DFT results

HfSeTe, sheet, +3% equibiaxial in-plane strain; PET-OMat-S (machine-learned potential); lowest optical phonon at the zone centre (negative if imaginary): 62.46 cm⁻¹
Y2Ga2AlN5 [R-3m]; PBEsol; electron effective mass: 0.33 electron masses
Sc3InN4 [C2/m], +1.5% uniaxial strain along [001]; PBE; hole mass (harmonic mean over directions): 0.485 m_e; energy relative to the unstrained cell: 2.771 meV/atom; uniaxial stress, positive in tension: 4.978 GPa
trigonal LiNbO3; PBEsol; lowest optical phonon at the zone centre (negative if imaginary): 147.9 cm⁻¹; mean electronic relative permittivity: 5.447; long-wavelength refractive index (mean over directions): 2.334; birefringence (extraordinary less ordinary index): -0.040; vs measured: electronic permittivity = 4.5 (single crystal, at 1060 nm, square of refractive index at 1.06 um), refractive index = 2.21 (at 1550 nm), size of the birefringence = 0.09 (single crystal, at 589 nm)
TeMoO6 [No. 127]; r²SCAN; volume: 12.9 Å³ per atom
α-Sn [Fd-3m]; LAK (remark: without LO-TO splitting); highest zone-center phonon: 180 cm⁻¹; vs measured: Sn (diamond cubic (alpha-Sn), Fd-3m): highest zone-centre phonon = 198 cm⁻¹ (film, 300 K, Raman spectroscopy)
Ta4WTiC6 [No. 12], (100) biaxial strain, ε = +1.2%; vdW-DF-cx; volume: 10.9 Å³ per atom
Ca2In2O5 [No. 46]; PBE+D3 (remark: doubtful: the differences between the cells may be largely numerical noise or rounding); hole mass (harmonic mean over directions): 0.919 m_e
L12 MnPd3; PBE; formation energy: -0.21 eV per atom
SiSn [No. 166]; HSE06@PBE; calculated band gap: 0.87 eV
wurtzite CdTe [No. 186], (0001) biaxial strain, ε = +3%; PET-OMat-S (machine-learned potential) (remark: without LO-TO splitting); highest zone-center phonon: 131 cm⁻¹; vs measured: unstrained CdTe (F-43m): highest zone-centre phonon = 141 cm⁻¹ (Raman scattering)
Hf4S7Se [No. 156]; PBE+D3(BJ); calculated band gap: 0.71 eV
SnZnO2 [No. 160]; PBEsol; volume: 14.4 Å³ per atom
Ag3Cu4Al3 [P3m1], +4.5% biaxial strain in the (0001) plane; PBEsol (remark: doubtful); energy relative to the unstrained cell: 26.48 meV/atom
LiNi6P4 [No. 187]; PBE; density: 6.147 g/cm³; mean distance to the nearest neighbour: 2.286 Å; lattice constant a: 6.651 Å; lattice constant c: 3.406 Å; mean distance from the Ni site to its first shell of neighbours: 2.446 Å
L11 CoPt, -4.5% [0001] uniaxial strain; PBEsol; density of states within about 0.2 eV of the Fermi level: 1.112 states/eV per atom; mean Fermi velocity: 3.731 10⁵ m/s; spin polarisation near the Fermi level: -64.63 %; largest spin moment on one atom: 1.815 μB; uniaxial stress, positive in tension: -17.98 GPa; vs measured: unstrained CoPt (P4/mmm): ordered moment = 1.7 μB (powder, for Co, neutron diffraction)
CuAu-I ordered InGaAs2, +1.5% equibiaxial strain in (001), other strain components zero; PET-MAD-S 1.6 (machine-learned potential); lowest optical phonon at the zone centre (negative if imaginary): 69.25 cm⁻¹
Zn2PF [No. 187]; LDA; density of states within about 0.2 eV of the Fermi level: 0.102 states/eV per atom
BaTiGe [No. 129], (001) biaxial strain, ε = +1.6%; SevenNet-l3i5 (machine-learned potential); volume: 32.0 Å³ per atom
InSe, sheet, +2% equibiaxial in-plane strain; PET-OMat-S (machine-learned potential); lowest optical phonon at the zone centre (negative if imaginary): 61.76 cm⁻¹
Nb2CP [P63/mmc]; PBEsol; lowest optical phonon at the zone centre (negative if imaginary): 125.4 cm⁻¹
ZrO2 [P42/nmc], -1% biaxial strain in the (110) plane; rigid-ion Morse (force field) (remark: doubtful); energy relative to the unstrained cell: 5.282 meV/atom; mean in-plane stress, positive in tension: -7.796 GPa
W2MoSi6 [No. 69], +0.8% [010] uniaxial strain; PET-OMAD-S (machine-learned potential); volume: 13.4 Å³ per atom
PtSn4 [No. 68], (001) biaxial strain, ε = -3.6%; r²SCAN; density of states within about 0.2 eV of the Fermi level: 0.265 states/eV per atom; energy relative to the unstrained cell: 29.86 meV/atom; mean in-plane stress, positive in tension: -6.161 GPa
Sr2TiTaO6 [P4/mmm], +3% shear strain between [110] and [001]; PBEsol; mean distance to the nearest neighbour: 2.122 Å; shortest distance from Ta to its first shell of neighbours: 1.984 Å; longest distance from Ta to its first shell of neighbours: 1.986 Å
BaPbV2Se6 [No. 187]; PBE; lattice constant a: 6.952 Å; lattice constant c: 5.907 Å; density: 6.181 g/cm³; mean distance to the nearest neighbour: 2.702 Å; shortest distance from V to its first shell of neighbours: 2.504 Å; longest distance from V to its first shell of neighbours: 2.516 Å
Hf4CN3 [No. 47]; PBEsol; calculated band gap: 0.00 eV
Sn3Ge3As8 [No. 166]; MACE-MPA-0 (machine-learned potential); lowest optical phonon at the zone centre (negative if imaginary): -36.34 cm⁻¹
WMo5 [No. 123], -2.4% [001] uniaxial strain; r²SCAN; calculated band gap: 0.00 eV
Ta2NbPN2 [No. 6]; PBEsol; volume: 13.1 Å³ per atom
CaZrO3 [No. 8], (010) biaxial strain, ε = -2.4%; r²SCAN; longest distance from Zr to its first shell of neighbours: 2.261 Å; strain normal to the (010) plane: 2.190 %
Si, sheet; BLYP (remark: doubtful); work function: 4.23 eV